{"formula": "NaSiBO4", "sg": "I-4", "xc": "r2SCAN", "V/N [Å³/atom]": 10.7, "experiment": "NaSiBO4 (P63): volume = 10.25 Å³/atom (diffraction)"}
{"formula": "NbO2Cl (niobium dioxide chloride)", "sg": "I4", "case": "spin-paired calculation", "xc": "r2SCAN+rVV10", "formation energy [eV/atom]": -2.43}
{"formula": "L12 MnNi3", "sg": "Pm-3m", "case": "transition: Curie", "xc": "PBE force theorem, mean field", "MFA Curie temperature from force-theorem Jij [K]": 1111}
{"formula": "Bi2CoFeO6", "sg": "P4mm", "xc": "HSE06", "formation energy [eV/atom]": -1.31}
{"formula": "Hf8Pd11", "sg": "C2/m", "xc": "r2SCAN", "crystal density [g/cm^3]": 12.57, "cohesion energy [eV/atom]": 5.73, "density of states at the Fermi level [per eV per atom]": 0.458}
{"formula": "Bi2MnO3F3", "sg": "Cc", "xc": "r2SCAN+rVV10", "V/N [Å³/atom]": 13.2}
{"formula": "BaPd5H6", "sg": "P3m1", "xc": "r2SCAN", "G [GPa]": 27, "E-modulus [GPa]": 75}
{"formula": "Cs3PS3", "sg": "R3m", "xc": "r2SCAN+rVV10", "net magnetization [μB/atom]": 0.00}
{"formula": "Rb5TlO4", "sg": "P21/m", "xc": "r2SCAN", "first-stage gravimetric O2 release capacity [%]": 2.3}
{"formula": "PdF3", "sg": "R-3", "xc": "r2SCAN", "net magnetization [μB/atom]": 0.25, "experiment": "saturation moment per atom = 0.225 μB (LiSbF6 type, 4.2 K, magnetization vs 1/H)"}
{"formula": "VSb", "sg": "Cmcm", "xc": "r2SCAN", "net magnetization [μB/atom]": 0.00}
{"formula": "RbMn4AsSe3", "sg": "I4mm", "xc": "r2SCAN+rVV10", "formation energy [eV/atom]": -0.85}
{"formula": "La2Cu2O5", "sg": "P2/c", "xc": "r2SCAN", "site magnetic moment (max.) [Bohr magnetons]": 0.47, "magnetization [T]": 0.00}
{"formula": "RuBe", "sg": "Pm-3m", "xc": "r2SCAN", "formation energy [eV/atom]": -0.16}
{"formula": "TlSe (thallium monoselenide)", "sg": "Fm-3m", "xc": "r2SCAN+rVV10", "formation energy [eV/atom]": -0.34, "experiment": "TlSe (I4/mcm): formation enthalpy = -14.65 kcal/mol (298 K)"}
{"formula": "CsTl2CrTe3", "sg": "Pm", "xc": "r2SCAN", "crystal density [g/cm^3]": 5.71, "energy relative to the most stable decomposition products [meV atom⁻¹]": 61, "cohesion energy [eV/atom]": 2.73}
{"formula": "La3ZrSb5", "sg": "P63/mcm", "xc": "PBE", "computed bandgap energy [eV]": 0.00}
{"formula": "CsCuMg2Se3", "sg": "P42/mmc", "xc": "HSE06", "net magnetization [μB/atom]": 0.00}
{"formula": "Li3MnH6", "sg": "R3", "xc": "r2SCAN", "crystal density [g/cm^3]": 1.71, "energy relative to the most stable decomposition products [meV atom⁻¹]": 33, "cohesion energy [eV/atom]": 2.46}
{"formula": "NaLuHf2O6", "sg": "R3", "case": "gap: HSE06", "xc": "the Bethe-Salpeter equation (on r2SCAN's bands, from HSE06's gap)", "E_opt (lowest bright exciton, band gap from HSE06) [eV]": 5.61}
{"formula": "GdNb5Os4", "sg": "P4/m", "xc": "r2SCAN", "net magnetization [μB/atom]": 0.70}
{"formula": "ScNi2Ge", "sg": "P63/mmc", "xc": "r2SCAN", "crystal density [g/cm^3]": 6.91, "energy relative to the most stable decomposition products [meV atom⁻¹]": 27, "cohesion energy [eV/atom]": 4.94, "density of states at the Fermi level [per eV per atom]": 0.51}
{"formula": "GeO2 (germanium dioxide)", "sg": "P-31m", "xc": "rev-vdW-DF2", "formation energy [eV/atom]": -1.61, "experiment": "GeO2 (hexagonal, P3121): formation enthalpy = -132.6 kcal/mol"}
{"formula": "CaFeO2", "sg": "I41/amd", "xc": "HSE06", "formation energy [eV/atom]": -2.26}